Relaxed structures from a DFT study of Er on Be's site in BeO (P63mc)

They can include metastable forms and reference structures, such as a clean host or a free molecule. Learned potentials proposed many of the starting structures, and made any amorphous part.

A periodic cell (Be51ErO52, charge -3), relaxed in HSE06 with forces of up to 0.17 eV/Å left:
104
Lattice="6.7271 6.991 0 -2.6908 9.3213 0 4.0363 2.3303 8.741" pbc="T T T"
Be -1.232 8.394 0.071
Be 0.202 10.821 0.071
O 1.343 3.889 1.645
O 4.036 3.881 1.64
O 2.691 6.221 1.631
O 5.376 6.224 1.645
O 1.342 8.543 1.65
O 4.03 8.556 1.645
O 0.012 6.188 1.651
O -1.326 8.492 1.704
O 0.054 10.86 1.697
O 2.718 10.884 1.659
O 5.382 10.882 1.651
O 4.025 13.207 1.661
O 6.769 8.526 1.84
Be 2.688 3.096 2.168
Be 1.356 5.431 2.189
Be 4.035 5.447 2.161
Be 0.018 7.743 2.215
Be 2.693 7.771 2.185
Be 5.397 7.775 2.2
Be -1.315 10.069 2.236
Be 1.379 10.088 2.215
Be 4.052 10.101 2.185
Be 6.737 10.087 2.21
Be 2.683 12.438 2.206
Be 5.381 12.427 2.187
Be 4.035 14.751 2.199
O 2.645 3.078 3.764
O 1.359 5.439 3.816
O 4.041 5.484 3.757
O 0.019 7.744 3.822
O 8.088 7.736 3.845
O 2.703 7.782 3.805
O 5.378 7.772 3.831
O 1.369 10.093 3.827
O 4.057 10.093 3.813
O 6.719 10.108 3.842
O 5.396 12.417 3.814
O 4.04 14.745 3.824
O 2.663 12.44 3.85
Be 3.934 3.937 4.346
Be 5.398 6.214 4.344
Be 1.341 3.888 4.394
Be 2.696 6.233 4.386
Be 1.351 8.547 4.428
Be 4.039 8.536 4.375
Be 6.742 8.536 4.362
Be 0.006 10.851 4.356
Be 2.704 10.867 4.385
Be 5.386 10.872 4.384
Be 4.046 13.195 4.384
Be 6.743 13.205 4.379
Be 5.396 15.513 4.43
O 3.506 4.186 5.776
O 5.394 6.253 5.933
O 9.371 8.546 5.939
O 2.636 6.335 5.987
O 1.348 8.487 5.979
O 4.067 8.515 6.008
O 6.734 8.537 6.008
O 2.815 10.79 5.961
O 5.376 10.847 6.021
O 7.917 10.899 5.994
O 4.173 13.12 5.961
O 6.753 13.203 6
O 5.477 15.563 5.98
Be 2.663 3.059 6.476
Be 4.068 5.489 6.472
Be 5.413 7.74 6.524
Be 8.096 7.703 6.507
Be 2.636 7.828 6.533
Be 4.061 10.035 6.548
Be 6.698 10.084 6.55
Be 5.459 12.424 6.543
Be 8.099 12.443 6.504
Be 6.749 14.81 6.503
Be 6.1 4.987 6.743
Be 1.397 10.865 6.741
Be 2.876 12.312 6.689
O 3.986 5.911 8.12
O 8.979 9.919 8.117
O 8.031 7.684 8.199
O 5.442 7.794 8.192
O 2.624 7.874 8.221
O 4.089 9.958 8.208
O 6.631 10.095 8.211
O 5.559 12.431 8.21
O 8.121 12.439 8.199
O 6.735 14.77 8.21
Er 4.141 3.822 8.316
O 6.695 5.368 8.278
O 3.261 12.096 8.323
O 8.061 17.165 8.282
Be 5.39 6.29 8.735
Be 4.056 8.485 8.725
Be 9.316 8.504 8.732
Be 6.734 8.551 8.713
Be 5.351 10.866 8.729
Be 7.946 10.874 8.726
Be 6.808 13.232 8.729
Be 9.378 13.337 8.731
Be 5.356 15.49 8.692
Be 8.035 15.604 8.711

A periodic cell (Be51ErO52, charge -4, net moment 1 μB), relaxed in HSE06 with forces of up to 0.12 eV/Å left:
104
Lattice="6.7271 6.991 0 -2.6908 9.3213 0 4.0363 2.3303 8.741" pbc="T T T"
Be 1.395 4.016 0.027
Be 0.137 10.833 0.031
Be 5.268 6.113 0.078
Be -1.263 8.462 0.061
Be 3.876 8.532 0.095
Be 5.371 11.021 0.058
O 4.035 3.878 1.631
O 0 6.206 1.645
O 2.681 6.254 1.611
O 1.31 8.55 1.646
O 2.696 10.86 1.614
O 4.05 13.215 1.614
O 1.369 3.917 1.687
O 5.393 6.173 1.726
O -1.352 8.512 1.719
O 0.022 10.876 1.69
O 5.358 10.902 1.719
O 3.973 8.583 1.759
O 6.72 8.552 1.976
Be 4.016 5.475 2.127
Be 2.729 12.404 2.09
Be 2.669 3.093 2.157
Be 1.348 5.458 2.192
Be -0.009 7.759 2.213
Be 2.655 7.788 2.214
Be 1.35 10.097 2.192
Be 4.023 10.116 2.224
Be 5.378 12.443 2.201
Be 4.031 14.738 2.217
Be 5.348 7.763 2.253
Be -1.341 10.083 2.258
Be 6.722 10.125 2.255
O 2.648 3.085 3.74
O 3.999 5.514 3.689
O 2.752 12.378 3.664
O 1.335 5.461 3.811
O -0.018 7.767 3.826
O 2.663 7.783 3.827
O 1.35 10.089 3.811
O 4.039 10.095 3.848
O 5.376 12.434 3.82
O 4.017 14.741 3.843
O 8.073 7.733 3.879
O 5.341 7.762 3.888
O 6.706 10.135 3.877
Be 4.056 3.896 3.994
Be 1.335 3.909 4.382
Be 2.669 6.227 4.367
Be 5.348 6.203 4.38
Be 1.323 8.541 4.434
Be 4.006 8.543 4.399
Be 6.718 8.55 4.378
Be 0 10.857 4.381
Be 2.681 10.867 4.36
Be 5.367 10.895 4.401
Be 4.018 13.186 4.369
Be 6.717 13.212 4.433
Be 5.366 15.511 4.419
O 4.184 3.965 5.438
O 2.736 6.242 5.943
O 9.364 8.503 5.938
O 2.721 10.863 5.94
O 8.017 10.871 5.939
O 5.402 6.25 5.983
O 1.32 8.411 5.977
O 4.022 8.545 6.023
O 6.714 8.561 6.018
O 5.351 10.872 6.021
O 4.03 13.189 5.973
O 6.591 13.25 5.975
O 5.334 15.527 6.034
Be 3.059 3.327 6.384
Be 4.017 5.242 6.433
Be 2.508 12.515 6.433
Be 2.631 7.748 6.519
Be 5.374 7.764 6.539
Be 8.089 7.765 6.529
Be 3.989 10.104 6.541
Be 6.744 10.139 6.533
Be 5.379 12.452 6.525
Be 6.73 14.723 6.503
Be 3.946 14.697 6.56
Be 1.303 10.888 6.791
Be 8.75 12.016 6.796
O 6.712 5.401 8.242
O 8.023 7.653 8.199
O 2.622 7.862 8.197
O 5.457 7.855 8.192
O 4.045 10.001 8.204
O 6.609 10.151 8.192
O 5.5 12.443 8.198
O 6.731 14.759 8.205
O 4.056 5.954 8.345
O 3.136 12.182 8.345
O 8.149 12.417 8.291
O 8.048 17.162 8.285
Er 3.987 3.859 8.474
O 8.913 9.83 8.511
Be 4.046 8.503 8.707
Be 6.761 8.609 8.692
Be 5.317 10.892 8.707
Be 6.8 13.199 8.679
Be 5.364 15.48 8.703
Be 8.047 15.602 8.674

A periodic cell (Be51ErO52, charge -5), relaxed in HSE06 with forces of up to 0.10 eV/Å left:
104
Lattice="6.7271 6.991 0 -2.6908 9.3213 0 4.0363 2.3303 8.741" pbc="T T T"
Be 1.38 4.025 0.008
Be 5.348 11.029 0.025
Be 5.267 6.112 0.106
Be -1.25 8.443 0.094
Be 3.898 8.54 0.102
Be 0.153 10.817 0.066
O 1.32 3.93 1.632
O 4.017 3.884 1.615
O 0.015 6.218 1.642
O 2.699 6.253 1.645
O 2.707 10.863 1.59
O 4.082 13.231 1.579
O -1.341 8.507 1.745
O 1.326 8.568 1.662
O 0.042 10.883 1.703
O 5.369 10.905 1.672
O 5.381 6.153 1.765
O 3.972 8.597 1.764
O 6.723 8.538 1.923
Be 2.756 12.418 2.024
Be 2.634 3.105 2.109
Be 4.02 5.45 2.179
Be 1.348 5.468 2.19
Be 0.008 7.774 2.229
Be 2.666 7.804 2.232
Be 5.35 7.766 2.238
Be 1.37 10.127 2.223
Be 6.703 10.108 2.238
Be 5.393 12.446 2.183
Be 4.046 14.741 2.235
Be -1.332 10.09 2.26
Be 4.018 10.133 2.258
O 2.852 12.456 3.546
O 2.545 3.13 3.658
O 4.014 5.444 3.794
O 1.342 5.485 3.8
O 0.015 7.791 3.824
O 2.681 7.794 3.838
O 1.329 10.145 3.838
O 4.063 10.108 3.847
O 6.684 10.137 3.846
O 5.417 12.445 3.792
O 4.051 14.768 3.85
Be 4.042 3.842 3.945
O 5.347 7.764 3.874
O 8.076 7.773 3.875
Be 4.065 13.207 4.323
Be 1.296 3.928 4.351
Be 2.673 6.237 4.393
Be 5.388 6.216 4.392
Be 1.34 8.585 4.447
Be 4.018 8.594 4.398
Be 6.718 8.561 4.372
Be -0.017 10.928 4.417
Be 5.342 10.895 4.392
Be 6.728 13.239 4.427
Be 2.435 11.148 4.546
Be 5.395 15.549 4.455
O 1.49 12.493 5.218
O 7.94 10.908 5.899
O 4.036 13.121 5.908
O 2.722 6.277 5.961
O 5.404 6.302 5.968
O 1.343 8.441 5.986
O 4.055 8.536 6.031
O 6.718 8.582 6.013
O 9.34 8.552 6.005
O 5.356 10.872 6.024
O 6.591 13.277 5.963
O 5.461 15.611 6
O 2.75 10.747 6.054
Be 3.122 3.188 6.343
Be 2.486 12.523 6.415
Be 2.641 7.784 6.515
Be 5.411 7.785 6.531
Be 8.093 7.753 6.532
Be 6.732 10.15 6.525
Be 5.385 12.465 6.5
Be 6.716 14.767 6.473
Be 4.053 5.46 6.635
Be 4.027 10.077 6.562
Be 6.059 5.015 6.721
Be 8.78 11.956 6.707
Be 1.34 10.829 6.845
O 4.033 5.987 8.207
O 8.018 7.666 8.216
O 2.632 7.878 8.194
O 5.466 7.859 8.203
O 4.075 9.998 8.231
O 6.631 10.149 8.204
O 5.507 12.444 8.186
O 6.731 14.76 8.207
O 6.667 5.375 8.262
O 8.173 12.402 8.254
O 8.045 17.154 8.326
Er 4.035 3.881 8.409
O 3.155 12.157 8.438
O 8.953 9.844 8.566
Be 4.059 8.516 8.716
Be 6.773 8.609 8.71
Be 5.336 10.901 8.718
Be 6.813 13.193 8.651
Be 5.341 15.475 8.653
Be 8.05 15.602 8.673

A periodic cell (Be51ErO52, charge -1, net moment 2 μB), relaxed in HSE06 with forces of up to 0.11 eV/Å left:
104
Lattice="6.7271 6.991 0 -2.6908 9.3213 0 4.0363 2.3303 8.741" pbc="T T T"
Be 2.738 10.877 0
Be 1.314 13.152 0.008
Be 1.411 4.056 0.053
Be 5.328 11.07 0.052
O -1.348 8.541 1.639
O 1.339 8.543 1.647
O 4.033 8.55 1.642
O 0.005 10.857 1.641
O 2.699 10.873 1.647
O 4.024 13.227 1.649
O 1.367 3.915 1.684
O 4.034 3.868 1.66
O 0.005 6.213 1.653
O 2.711 6.229 1.661
O 5.368 6.215 1.652
O 5.364 10.914 1.682
O 6.725 8.584 1.871
Be 2.687 3.091 2.186
Be 4.037 5.424 2.21
Be 1.36 5.46 2.201
Be -0.004 7.768 2.185
Be 2.694 7.777 2.187
Be 5.382 7.783 2.211
Be -1.357 10.102 2.207
Be 1.348 10.092 2.177
Be 4.043 10.099 2.185
Be 6.725 10.128 2.237
Be 2.694 12.424 2.182
Be 5.38 12.454 2.199
Be 4.026 14.775 2.179
O 2.666 3.073 3.811
O 1.357 5.453 3.833
O 8.073 7.732 3.85
O -0.004 7.76 3.833
O 2.692 7.776 3.826
O 1.347 10.083 3.811
O 4.051 10.084 3.822
O 2.717 12.399 3.805
O 5.397 12.437 3.831
O 4.028 14.757 3.821
O 4.034 5.403 3.862
O 5.358 7.755 3.855
O 6.719 10.128 3.867
Be 6.726 8.543 4.35
Be 2.699 10.842 4.349
Be 4.046 13.204 4.342
Be 4.035 3.799 4.393
Be 1.344 3.893 4.354
Be 2.703 6.221 4.373
Be 5.372 6.207 4.379
Be 1.338 8.54 4.363
Be 4.037 8.539 4.378
Be -0.011 10.838 4.359
Be 5.378 10.883 4.377
Be 6.742 13.205 4.383
Be 5.368 15.514 4.386
O 4.038 3.517 5.936
O 2.679 6.3 5.991
O 5.407 6.28 5.999
O 1.316 8.546 6.004
O 4.049 8.536 6.024
O 6.742 8.562 6.006
O 2.726 10.761 5.968
O 5.377 10.875 6.019
O 8.047 10.887 5.968
O 4.078 13.188 5.958
O 6.757 13.196 6.024
O 5.348 15.484 6.028
O 6.676 17.756 5.974
Be 9.32 10.006 6.464
Be 1.328 10.096 6.522
Be 6.726 10.11 6.542
Be 2.791 12.33 6.456
Be 5.416 12.427 6.545
Be 8.045 7.71 6.55
Be 2.661 7.824 6.555
Be 5.417 7.809 6.555
Be 4.053 10.068 6.558
Be 8.161 12.411 6.567
Be 3.957 14.707 6.569
Be 6.712 14.743 6.551
Be 4.038 5.73 6.681
O 9.031 9.849 8.07
O 3.076 12.172 8.06
O 6.683 5.395 8.234
O 4.037 6.076 8.249
O 8.021 7.661 8.212
O 2.6 7.914 8.205
O 5.475 7.881 8.207
O 4.076 10.021 8.208
O 6.664 10.132 8.198
O 5.487 12.433 8.201
O 8.134 12.439 8.228
O 6.717 14.759 8.21
O 8.043 17.145 8.191
Er 4.041 3.994 8.344
Be 4.056 8.529 8.735
Be 9.32 8.468 8.733
Be 6.765 8.591 8.739
Be 2.762 10.792 8.725
Be 5.365 10.872 8.731
Be 7.991 10.85 8.728
Be 4.132 13.142 8.729
Be 8.021 15.607 8.739

A periodic cell (Be51ErO52, charge +1), relaxed in DD-RSH-CAM with forces of up to 0.24 eV/Å left:
104
Lattice="6.7271 6.991 0 -2.6908 9.3213 0 4.0363 2.3303 8.741" pbc="T T T"
Be 2.737 10.882 0.002
Be 1.326 13.163 0.002
Be 4.009 13.243 0.002
O 1.336 3.875 1.645
O -0.001 6.215 1.643
O 5.37 6.227 1.647
O 1.343 8.545 1.643
O 4.048 8.542 1.638
O -1.347 8.561 1.637
O -0.009 10.863 1.646
O 5.398 10.877 1.64
O 4.027 3.871 1.656
O 2.694 6.215 1.651
O 2.706 10.877 1.651
O 4.027 13.219 1.651
O 6.725 8.545 1.998
Be 2.689 3.101 2.192
Be 1.344 5.449 2.182
Be 4.024 5.425 2.192
Be 0.007 7.764 2.185
Be 2.683 7.768 2.183
Be 1.36 10.09 2.182
Be 4.046 10.1 2.183
Be 2.689 12.43 2.189
Be 5.382 12.444 2.183
Be 4.033 14.767 2.182
Be 5.332 7.745 2.307
Be -1.303 10.069 2.309
Be 6.724 10.152 2.307
O 1.346 5.444 3.817
O 0.001 7.764 3.827
O 2.686 7.775 3.822
O 1.351 10.094 3.817
O 4.046 10.094 3.825
O 2.685 12.431 3.849
O 5.383 12.433 3.821
O 4.04 14.766 3.821
O 2.692 3.106 3.854
O 4.034 5.423 3.851
O 8.103 7.742 3.9
O 5.346 7.751 3.899
O 6.723 10.139 3.898
Be 2.679 6.229 4.344
Be 2.695 10.857 4.341
Be 4.051 13.214 4.341
Be 1.341 3.909 4.374
Be 4.035 3.879 4.375
Be 5.39 6.206 4.373
Be 1.34 8.544 4.359
Be 4.019 8.546 4.388
Be 6.728 8.547 4.376
Be 0.016 10.858 4.374
Be 5.368 10.892 4.387
Be 6.73 13.208 4.359
Be 5.39 15.515 4.389
O 2.671 6.246 5.977
O 5.412 6.225 5.995
O 4.033 8.541 6.024
O 9.413 8.515 5.995
O 1.334 8.553 6.01
O 6.732 8.552 6.02
O 2.695 10.839 5.976
O 5.367 10.882 6.024
O 8.048 10.897 5.995
O 4.073 13.211 5.975
O 6.74 13.209 6.01
O 5.38 15.515 6.027
O 4.037 3.883 6.153
Be 4.035 5.569 6.472
Be 8.056 7.739 6.544
Be 2.673 7.798 6.543
Be 5.394 7.786 6.544
Be 9.305 10.035 6.477
Be 1.341 10.097 6.532
Be 4.043 10.08 6.547
Be 6.704 10.102 6.543
Be 2.809 12.36 6.462
Be 5.415 12.431 6.543
Be 8.078 12.442 6.532
Be 4.042 14.746 6.537
Be 6.729 14.757 6.551
O 4.036 5.82 8.079
O 9.086 9.908 8.083
O 3.029 12.235 8.072
O 6.693 5.393 8.206
O 8.02 7.683 8.204
O 5.418 7.823 8.2
O 2.642 7.854 8.201
O 4.068 10.037 8.199
O 6.66 10.101 8.198
O 5.483 12.427 8.202
O 8.124 12.423 8.202
O 6.729 14.76 8.21
O 8.056 17.141 8.204
Er 4.039 3.885 8.688
Be 5.425 6.336 8.727
Be 9.309 8.445 8.729
Be 4.049 8.539 8.734
Be 6.725 8.559 8.736
Be 2.778 10.775 8.724
Be 5.372 10.866 8.734
Be 7.944 10.854 8.724
Be 4.178 13.162 8.727
Be 9.385 13.347 8.726

A periodic cell (Be51ErO52, net moment 1 μB), relaxed in DD-RSH-CAM with forces of up to 0.23 eV/Å left:
104
Lattice="6.7271 6.991 0 -2.6908 9.3213 0 4.0363 2.3303 8.741" pbc="T T T"
Be 2.742 10.878 0.007
Be 1.322 13.151 0.002
Be 4.014 13.247 0.001
O 0.004 6.213 1.649
O -1.342 8.543 1.643
O 1.339 8.545 1.648
O 4.027 8.544 1.646
O 0.005 10.867 1.649
O 5.387 10.895 1.649
O 1.345 3.886 1.656
O 4.029 3.87 1.658
O 2.698 6.218 1.657
O 5.367 6.217 1.656
O 2.704 10.878 1.656
O 4.026 13.22 1.652
O 6.678 8.573 1.999
Be 2.689 3.098 2.19
Be 1.347 5.445 2.187
Be 4.029 5.425 2.197
Be 0 7.768 2.186
Be 2.682 7.772 2.186
Be -1.359 10.101 2.222
Be 1.35 10.094 2.182
Be 4.046 10.101 2.18
Be 2.689 12.429 2.188
Be 5.382 12.445 2.184
Be 4.035 14.771 2.177
Be 5.34 7.767 2.287
Be 6.711 10.135 2.285
O 1.35 5.447 3.825
O 0.003 7.763 3.833
O 2.684 7.775 3.829
O 1.35 10.092 3.818
O 4.048 10.093 3.826
O 2.692 12.428 3.84
O 5.387 12.437 3.824
O 4.038 14.768 3.819
O 2.691 3.105 3.852
O 4.033 5.422 3.853
O 5.341 7.749 3.897
O 8.094 7.748 3.87
O 6.724 10.146 3.898
Be 2.695 10.856 4.341
Be 4.053 13.218 4.341
Be 1.342 3.905 4.375
Be 4.04 3.873 4.395
Be 2.683 6.226 4.354
Be 5.385 6.208 4.378
Be 1.339 8.546 4.362
Be 4.023 8.543 4.388
Be 6.729 8.548 4.359
Be 0.003 10.857 4.364
Be 5.373 10.893 4.386
Be 6.734 13.208 4.367
Be 5.387 15.528 4.373
O 2.675 6.25 5.985
O 5.41 6.225 5.998
O 4.034 8.54 6.027
O 9.408 8.515 5.988
O 1.333 8.554 6.011
O 6.736 8.553 6.019
O 2.696 10.828 5.966
O 5.365 10.883 6.025
O 8.047 10.894 5.998
O 4.087 13.215 5.965
O 6.751 13.206 6.016
O 5.382 15.515 6.018
O 4.064 3.866 6.1
Be 4.025 5.565 6.516
Be 8.06 7.736 6.544
Be 5.4 7.784 6.548
Be 9.301 10.043 6.511
Be 1.337 10.104 6.533
Be 6.703 10.103 6.546
Be 2.822 12.354 6.474
Be 4.04 14.745 6.537
Be 2.673 7.8 6.551
Be 4.04 10.081 6.554
Be 5.418 12.434 6.551
Be 8.1 12.43 6.556
Be 6.73 14.755 6.552
O 3.086 12.206 8.031
O 4.074 5.901 8.097
O 9.03 9.833 8.093
O 6.701 5.391 8.201
O 8.014 7.66 8.205
O 5.433 7.841 8.204
O 2.642 7.859 8.204
O 4.067 10.034 8.203
O 6.654 10.106 8.2
O 5.491 12.431 8.207
O 8.126 12.425 8.215
O 6.731 14.758 8.209
O 8.055 17.134 8.198
Er 4.011 3.884 8.583
Be 5.435 6.345 8.738
Be 9.306 8.429 8.738
Be 4.053 8.546 8.737
Be 6.731 8.561 8.738
Be 2.776 10.81 8.727
Be 7.957 10.839 8.727
Be 5.37 10.869 8.735
Be 4.15 13.149 8.727
Be 9.407 13.343 8.732

A periodic cell (Be51ErO52, charge -1), relaxed in DD-RSH-CAM with forces of up to 0.10 eV/Å left:
104
Lattice="6.7271 6.991 0 -2.6908 9.3213 0 4.0363 2.3303 8.741" pbc="T T T"
Be 1.419 4.055 0.042
Be 5.266 6.095 0.039
Be 0.018 6.233 0.008
Be 2.706 6.26 0.014
Be 3.911 8.517 0.044
Be 1.328 8.564 0.003
Be 2.732 10.895 0.003
Be 5.368 11.054 0.048
Be 1.32 13.16 0.012
Be 4.006 13.264 0.006
O 1.362 3.916 1.693
O 4.03 3.88 1.673
O 0.003 6.237 1.662
O 2.699 6.239 1.678
O 5.364 6.207 1.695
O -1.355 8.571 1.652
O 1.333 8.567 1.661
O 4.022 8.553 1.689
O -0.013 10.883 1.657
O 2.691 10.891 1.669
O 5.385 10.919 1.688
O 4.032 13.237 1.659
O 6.689 8.577 1.903
Be 2.692 3.117 2.217
Be 4.024 5.433 2.23
Be 1.347 5.471 2.219
Be -0.004 7.792 2.202
Be 2.676 7.789 2.212
Be 1.342 10.116 2.197
Be 4.038 10.117 2.196
Be 2.699 12.437 2.191
Be 5.386 12.466 2.21
Be 4.029 14.778 2.204
Be 5.348 7.766 2.283
Be -1.351 10.114 2.255
Be 6.72 10.147 2.274
O 1.342 5.469 3.84
O -0.005 7.801 3.832
O 2.678 7.801 3.838
O 1.343 10.118 3.833
O 4.05 10.099 3.836
O 2.727 12.421 3.81
O 5.39 12.447 3.829
O 4.039 14.778 3.842
O 2.693 3.12 3.858
O 4.028 5.43 3.869
O 5.354 7.762 3.897
O 8.078 7.778 3.877
O 6.716 10.136 3.878
Be 1.326 3.924 4.384
Be 4.086 3.853 4.402
Be 2.666 6.249 4.377
Be 5.369 6.209 4.415
Be 1.329 8.571 4.381
Be 4.026 8.553 4.4
Be 6.721 8.562 4.395
Be -0.002 10.895 4.407
Be 2.704 10.862 4.351
Be 5.377 10.905 4.391
Be 4.066 13.222 4.359
Be 6.728 13.238 4.428
Be 5.381 15.55 4.4
O 4.244 3.734 5.987
O 5.389 6.223 6.028
O 2.669 6.347 5.97
O 9.403 8.547 6.018
O 1.318 8.591 6.021
O 4.042 8.552 6.039
O 6.717 8.562 6.038
O 2.727 10.799 5.978
O 5.361 10.893 6.028
O 7.981 10.87 5.974
O 4.1 13.218 5.978
O 6.649 13.297 5.988
O 5.358 15.563 6.032
Be 2.865 12.33 6.439
Be 1.321 10.132 6.538
Be 5.454 12.474 6.537
Be 4.024 14.759 6.541
Be 6.712 14.751 6.545
Be 3.883 5.529 6.58
Be 2.653 7.831 6.554
Be 5.388 7.77 6.567
Be 8.065 7.775 6.564
Be 4.054 10.081 6.557
Be 6.692 10.122 6.552
Be 9.307 10.222 6.561
Be 8.617 12.146 6.797
O 3.041 12.235 8.067
O 6.696 5.405 8.221
O 4.093 5.971 8.208
O 8.008 7.665 8.232
O 2.633 7.89 8.22
O 5.447 7.878 8.227
O 9.011 9.816 8.198
O 4.062 10.058 8.217
O 6.647 10.134 8.221
O 5.474 12.447 8.219
O 6.724 14.777 8.226
O 8.051 17.15 8.217
O 8.113 12.45 8.323
Er 3.966 3.948 8.46
Be 2.762 10.817 8.733
Be 4.147 13.17 8.73

A periodic cell (Be51ErO52, charge -2, net moment 1 μB), relaxed in DD-RSH-CAM:
104
Lattice="6.7271 6.991 0 -2.6908 9.3213 0 4.0363 2.3303 8.741" pbc="T T T"
Be 1.353 3.975 0.002
Be 4.002 13.263 0.003
Be -1.218 8.395 0.06
Be 0.201 10.812 0.07
O 2.695 6.225 1.641
O 5.378 6.222 1.636
O 4.038 8.554 1.635
O 1.342 3.894 1.651
O 4.037 3.882 1.652
O 0.012 6.196 1.653
O -1.327 8.495 1.692
O 1.348 8.547 1.653
O 0.05 10.861 1.695
O 2.719 10.889 1.664
O 5.378 10.889 1.653
O 4.026 13.214 1.667
O 6.767 8.53 1.852
Be 2.687 3.102 2.174
Be 1.354 5.437 2.187
Be 4.036 5.444 2.176
Be 0.02 7.751 2.21
Be 2.699 7.776 2.18
Be 5.4 7.774 2.203
Be -1.322 10.075 2.237
Be 1.378 10.097 2.209
Be 4.052 10.106 2.185
Be 6.731 10.089 2.206
Be 2.682 12.444 2.215
Be 5.386 12.431 2.19
Be 4.038 14.757 2.201
O 2.638 3.09 3.782
O 1.352 5.447 3.817
O 4.03 5.471 3.791
O 8.089 7.749 3.849
O 0.032 7.762 3.832
O 2.696 7.794 3.815
O 5.37 7.773 3.834
O 1.367 10.107 3.835
O 4.046 10.105 3.826
O 6.706 10.113 3.839
O 5.4 12.429 3.817
O 4.043 14.758 3.83
O 2.668 12.451 3.867
Be -0.004 10.868 4.35
Be 1.311 3.897 4.36
Be 3.925 3.927 4.39
Be 2.689 6.242 4.372
Be 5.394 6.218 4.352
Be 4.04 8.547 4.371
Be 6.732 8.541 4.354
Be 1.357 8.567 4.391
Be 2.703 10.898 4.388
Be 5.379 10.881 4.377
Be 4.057 13.21 4.383
Be 6.745 13.217 4.37
Be 5.4 15.53 4.425
O 3.528 4.088 5.867
O 5.382 6.256 5.94
O 2.627 6.335 5.975
O 4.055 8.536 6.01
O 6.727 8.542 6.005
O 9.398 8.548 5.956
O 1.369 8.613 6.021
O 2.754 10.834 6
O 5.365 10.86 6.022
O 7.896 10.899 5.974
O 4.209 13.137 5.967
O 6.775 13.234 6.001
O 5.508 15.588 5.974
Be 9.222 10.071 6.431
Be 4.064 5.484 6.484
Be 5.407 7.746 6.53
Be 8.075 7.712 6.514
Be 2.671 7.819 6.55
Be 6.669 10.085 6.547
Be 5.484 12.439 6.549
Be 8.096 12.456 6.51
Be 6.728 14.808 6.528
Be 4.055 10.058 6.554
Be 1.357 10.207 6.553
Be 6.123 5.011 6.747
Be 2.992 12.336 6.694
O 3.992 5.923 8.119
O 9.009 9.905 8.055
O 8.03 7.683 8.199
O 5.447 7.803 8.197
O 2.622 7.877 8.22
O 4.097 9.956 8.207
O 6.644 10.096 8.209
O 5.565 12.434 8.212
O 8.129 12.434 8.192
O 6.739 14.773 8.211
O 8.063 17.153 8.228
Er 4.149 3.832 8.3
O 6.697 5.371 8.286
O 3.26 12.086 8.289
Be 4.063 8.49 8.731
Be 9.316 8.494 8.713
Be 6.735 8.552 8.722
Be 5.366 10.865 8.733
Be 7.966 10.858 8.712
Be 6.812 13.227 8.737
Be 9.388 13.338 8.736
Be 5.353 15.492 8.709

A periodic cell (Be51ErO52, charge -3), relaxed in DD-RSH-CAM with forces of up to 0.25 eV/Å left:
104
Lattice="6.7271 6.991 0 -2.6908 9.3213 0 4.0363 2.3303 8.741" pbc="T T T"
Be -1.224 8.396 0.076
Be 0.204 10.815 0.075
O 1.339 3.89 1.645
O 4.037 3.879 1.646
O 0.01 6.187 1.648
O 2.691 6.221 1.627
O 5.373 6.225 1.65
O 4.03 8.555 1.645
O -1.324 8.495 1.71
O 1.342 8.543 1.651
O 0.055 10.859 1.702
O 2.718 10.884 1.662
O 5.382 10.883 1.652
O 4.025 13.208 1.669
O 6.766 8.527 1.853
Be 2.687 3.096 2.168
Be 1.354 5.433 2.186
Be 4.034 5.447 2.163
Be 0.018 7.741 2.215
Be 2.693 7.77 2.182
Be 5.396 7.774 2.212
Be -1.319 10.073 2.249
Be 1.38 10.089 2.218
Be 4.053 10.101 2.184
Be 6.736 10.088 2.22
Be 2.683 12.438 2.211
Be 5.381 12.426 2.189
Be 4.036 14.75 2.202
O 2.643 3.08 3.763
O 1.356 5.439 3.813
O 4.04 5.485 3.757
O 0.017 7.741 3.818
O 2.705 7.78 3.8
O 5.375 7.77 3.837
O 1.369 10.09 3.83
O 4.058 10.092 3.812
O 6.718 10.113 3.847
O 5.395 12.415 3.815
O 4.041 14.747 3.829
O 8.092 7.74 3.851
O 2.666 12.438 3.857
Be 3.925 3.943 4.345
Be 5.397 6.214 4.346
Be 1.338 3.89 4.393
Be 2.693 6.234 4.381
Be 1.353 8.541 4.423
Be 4.037 8.536 4.373
Be 6.74 8.538 4.358
Be 0.009 10.855 4.357
Be 2.706 10.864 4.389
Be 5.384 10.87 4.384
Be 4.047 13.196 4.387
Be 6.742 13.204 4.376
Be 5.403 15.517 4.429
O 3.492 4.193 5.769
O 5.387 6.251 5.933
O 9.375 8.558 5.938
O 2.632 6.334 5.982
O 1.354 8.465 5.968
O 4.067 8.513 6.005
O 6.733 8.536 6
O 2.819 10.785 5.965
O 5.373 10.844 6.021
O 7.909 10.898 5.991
O 4.178 13.121 5.965
O 6.749 13.2 5.996
O 5.504 15.58 5.972
Be 2.653 3.068 6.465
Be 4.056 5.494 6.457
Be 5.414 7.74 6.519
Be 8.102 7.712 6.502
Be 2.637 7.82 6.526
Be 4.062 10.028 6.545
Be 6.693 10.085 6.544
Be 5.461 12.424 6.541
Be 8.093 12.444 6.498
Be 6.756 14.809 6.496
Be 6.105 4.989 6.744
Be 1.401 10.86 6.741
Be 2.898 12.3 6.691
O 3.984 5.91 8.117
O 8.98 9.921 8.114
O 8.033 7.683 8.198
O 5.445 7.795 8.192
O 2.621 7.877 8.221
O 4.088 9.954 8.211
O 6.626 10.098 8.21
O 5.56 12.433 8.212
O 8.121 12.44 8.198
O 6.735 14.77 8.21
Er 4.152 3.813 8.323
O 6.696 5.368 8.285
O 3.267 12.093 8.329
O 8.061 17.165 8.29
Be 5.385 6.297 8.732
Be 4.056 8.485 8.72
Be 9.31 8.505 8.733
Be 6.734 8.552 8.708
Be 5.352 10.864 8.728
Be 7.943 10.866 8.722
Be 6.808 13.231 8.727
Be 9.381 13.342 8.725
Be 5.357 15.491 8.696
Be 8.035 15.604 8.714
